Within SevenNet-0 (machine-learned potential), La6As3P (Cm, monoclinic) (+0.5% uniaxial strain along [100]) (remark: without LO-TO splitting) is found to have a highest phonon wavenumber at q = 0 (without LO–TO splitting) of 223 cm^-1.
VNbO5 (Pmn21, orthorhombic) (+2.4% biaxial strain in the (001) plane) was studied in GGA-PBEsol, where its strain energy equals 7.412 meV atom⁻¹ and its average in-plane stress (σxx + σyy)/2 (tensile > 0) equals 3.602 GPa.
Within HSE, Nb2ZrHfGe2 (I4mm, tetragonal) is found to have a D(E) averaged from about 0.2 eV below to about 0.2 eV above EF of 0.384 states/eV per atom.
Within GGA-PBEsol, Al4CuPd2 (P4/mmm, tetragonal) is found to have an average volume per atom of 15.0 Å³ per atom.
PbSrCl4 (P4/mmm, tetragonal) was studied in GGA-PBEsol (remark: without LO-TO splitting), where its highest phonon wavenumber at q = 0 (without LO–TO splitting) equals 207 cm^-1.
Within TM, LiAsCO (Cmcm, orthorhombic) is found to have a calculated min. direct gap of 2.241 eV.
Ga2SbBi (P-4m2, tetragonal) was studied in DFT-LDA, where its average volume per atom equals 29.0 Å³ per atom.
Within GGA-PBEsol, Zn2Zr3La2 (R3m, rhombohedral) is found to have an average volume per atom of 23.6 Å³ per atom.
Within r²SCAN, K2PtBr4 (P4/mmm) is found to have a calculated min. direct gap of 1.720 eV.
Within PET-OMat-S (machine-learned potential), Ruddlesden-Popper Fe2Sr3O6 (I4/mmm, tetragonal) (+4.5% shear strain between [001] and [110]) (remark: not the ground state) is found to have a lowest optical phonon frequency at Γ (imaginary shown as negative) of 71.76 cm^-1.
Within SCAN, Mn2CaAs2 (P-3m1, trigonal) (remark: not the ground state) is found to have a D(E) averaged from about 0.2 eV below to about 0.2 eV above EF of 0.322 states/eV per atom, a spin polarisation near the Fermi level of -51.55 % and a highest spin magnetic moment among all atomic sites of 4.369 μ_B.
Experiment gives unstrained Ga2O3 (C2/m) a volume of 10.44 Å³/atom (273 K, diffraction). Within PET-OMAD-S (machine-learned potential), β-Ga2O3 (C2/m) (+1.5% biaxial strain in the (010) plane) is found to have an average volume per atom of 10.8 Å³ per atom.
Within HSE, Ga3InP3Sb (R3m, rhombohedral) is found to have a calculated band gap Eg of 0.38 eV.
Ti2Na2RbCsO6 (Amm2, orthorhombic) (+2.4% uniaxial strain along [100]) was studied in r²SCAN, where its low-frequency dielectric constant equals 11.3.
Within r²SCAN, SnCGeSi5 (Pmm2) is found to have an average volume per atom of 19.1 Å³ per atom.
Measurements on AlCuNi2 (alloy, Pm-3m) find a formation enthalpy of -155.6 kJ/mol, or -0.4032 eV/atom (high-temperature direct reaction calorimetry). AlCuNi2 (P4/mmm, tetragonal) was studied in SevenNet-l3i5 (machine-learned potential), where its formation energy from the elements equals -0.41 eV/atom.
NbAuAl2 (P4/mmm) (-2% biaxial strain in the (100) plane) was studied in GGA-PBEsol (remark: without LO-TO splitting), where its highest phonon wavenumber at q = 0 (without LO–TO splitting) equals 353 cm^-1.
MoNbSe3Te (P3m1, trigonal) (-2% biaxial strain in the (0001) plane) was studied in r²SCAN+D3(BJ), where its unit cell dimension a equals 3.372 angstrom, its lattice parameter c equals 13.23 angstrom, its D_calc equals 7.056 g/cm3, its average nearest-neighbor distance ⟨dNN⟩ equals 2.581 angstrom, its shortest Mo nearest-neighbour distance equals 2.526 angstrom and its longest Mo–neighbour distance in the first coordination sphere equals 2.703 angstrom.
In the lab, InS (Pnnm) shows a band gap of 1.9 eV (orthorhombic). indium monosulfide (InS) (Pnnm, orthorhombic) was studied in LC-ωPBE, where its calculated band gap Eg equals 6.70 eV.
Within r²SCAN, AlB (R-3m, rhombohedral) is found to have a D(E) averaged from about 0.2 eV below to about 0.2 eV above EF of 0.182 states/eV per atom, an average vF of 13.77 10⁵ m/s, a direction-averaged Drude plasma frequency of 9.822 eV, an unscreened plasma energy in the basal plane of 9.941 eV, a Drude plasma frequency for light polarized along c of 9.581 eV and a ρ × λ (directional average) of 7.715 10⁻¹⁶ Ω m².
Within GGA-PBEsol, SnPtScLi (F-43m, cubic) (+3% biaxial strain in the (001) plane) is found to have a strain energy of 13.51 meV atom⁻¹ and an average in-plane stress (σxx + σyy)/2 (tensile > 0) of 4.296 GPa.
HfMg2O4 (Fd-3m, cubic) (at 8 GPa) was studied in HSE06+BSE, where its refractive index at 589 nm including excitonic effects equals 1.933.
Pt2CoAl (P4/mmm) was studied in HSE, where its calculated band gap Eg equals 0.00 eV.
Within PBEsol+U, Al4NbLu (F-43m, cubic) is found to have an average volume per atom of 17.1 Å³ per atom.